MACE-MPA-0 (machine-learned potential) run on AuGaTe₂ [R3m, no. 160] finished: atomic volume = 32.0 Å3/atom
optB88-vdW run on B2 nickel monoaluminide (110) [Pm3̄m, no. 221], d_slab = 16.4 Å finished: DOS near E_F (about ±0.2 eV) = 0.487 states/eV per atom
DFT (PBE) run on Ga₃Al₂As₄Sb [Cm, no. 8], neutral V(Al) (next to 4 As), cell size N_atoms = 30 finished: avg. 1NN radial relaxation around the defect (+ outward, − inward) = -0.149 Å, largest displacement magnitude among host-lattice atoms = 0.195 Å
DFT (LDA) run on Co₂FeSi (110) [Fm3̄m, no. 225], d_slab = 6.0 Å finished: work function Φ = 4.76 eV
revPBE run on PtNi₃Si₈ [P4/mmm, no. 123], Pd(Ni) (site 1 of 2), site fraction 1/6 finished: DOS near E_F (about ±0.4 eV) = 0.302 states/eV per atom
SevenNet-0 (machine-learned potential) run on Ag₆SbAsO₈ [P23, no. 195] finished: G_H = 10.20 GPa, E_VRH = 29.20 GPa, highest Γ-point phonon frequency of the simulation cell = 683.6 1/cm, alloy formation enthalpy from the P4̄3n parent compounds Ag₃AsO₄ and Ag₃SbO₄ = 1.181 meV/atom, polycrystalline Poisson's ratio ν (Hill average) = 0.431, v_L (polycrystal) = 3.602 km/s
DFT (PBEsol) run on TiVO₃ [R3c, no. 161], Pb(V), doped with 25% lead (remark: not the ground state; doubtful: the moment doesn't fit the electron count, so bands are partly filled on this k-mesh) finished: net magnetic moment of the simulation cell (spin only) = 6.52 μB, maximum site-projected spin moment = 1.868 μB
r2SCAN+rVV10 run on ThOs₂Si₂ [I4/mmm, no. 139], Co(Os), site fraction 1/10 finished: DOS near E_F (about ±0.4 eV) = 0.429 states/eV per atom
DFT (PBEsol) run on AlB2P3 [P3m1], neutral B-on-P antisite (next to 4 B), 24-atom cell, from the pure elements finished: formation energy = 2.69 eV
DFT (PBEsol) run on lithium niobite (LiNbO₂) finished: atomic volume = 9.4 Å3/atom; vs expt.: volume 9.66 Å³/atom (diffraction)
PBE0@PBE run on Na3Cl2I [P-3m1], under +2.4% of biaxial strain in the (0001) plane (on the ordered crystal's own axes) finished: computed width of the largest electronic gap close to E_F = 4.750 eV, computed E_LUMO − E_HOMO = 4.750 eV
LAK run on LiCu₂VS₄ [P4̄2m, no. 111] (remark: doubtful) finished: harmonic average of the effective mass of holes over crystal directions = 0.926 mₑ
optB86b-vdW run on CoNiAl2 [Fm-3m], Fe substituting for Co, 1 in 8 finished: DOS near E_F (about ±0.4 eV) = 0.578 states/eV per atom, DOS spin polarization near E_F = -3.92 %, net magnetic moment of the simulation cell (spin only) = 5.279 μB, maximum site-projected spin moment = 0.770 μB
DFT (r2SCAN) run on In₂Al₂P₃As [Pmm2, no. 25] finished: atomic volume = 23.6 Å3/atom
hybrid DFT (HSE06) run on bismuth(III) iodide [P3̄1m, no. 162] finished: computed smallest direct gap = 2.824 eV; vs expt.: BiI3 (R-3): smallest direct gap 1.96 eV (single crystal, spectroscopic ellipsometry)
DFT (LDA) run on InAlPSb [R3m], (11-20) surface, 10.7 Å film finished: VBM depth below vacuum = 5.21 eV